Simulation summary

| formula | space group | system | functional | remark | result | expt. |
|---|---|---|---|---|---|---|
| In3Al4P7 (indium aluminum phosphide) | R3m | in the In3Al4As7 lattice | HSE06 | - | calculated bandgap energy 1.85 eV | - |
| C2 N2 Ti1 V3 | I4/mmm | - | RPA@r2SCAN | - | enthalpy of formation -0.92 eV per atom | - |
| VHfMoC3 (vanadium hafnium molybdenum carbide) | P-3m1 | - | r2SCAN+SOC | - | electronic density of states near the Fermi level (within about 0.4 eV) 0.418 states/eV per atom | - |
| BaLaSc2O6 (barium lanthanum scandium oxide) | Fm-3m | - | PBEsol | - | B0 148 GPa | - |
| CaHfSb2 | R3m | - | AM05 | - | lowest Γ-point phonon frequency excluding acoustic modes (imaginary reported as negative) 106.2 cm⁻¹ | - |
| Po1 Se4 Te1 | P2/m | shear strain of +1.8% between the [100] and [010] directions | B3PW91 | - | calculated bandgap energy 0.99 eV | - |
| AlClBr2 | P1 | - | LDA | doubtful: it includes the strain energy of another functional's geometry | enthalpy of formation -1.60 eV per atom | - |
| Mo1 S1 Se1 | Cm | - | HSE06+D3(BJ) | without LO-TO splitting | highest optical phonon frequency at Γ 467 cm⁻¹ | Mo1 S1 Se1 (Janus 2H-type monolayer, P3m1): highest zone-centre phonon = 444 cm⁻¹ (monolayer, 10 K, Raman) |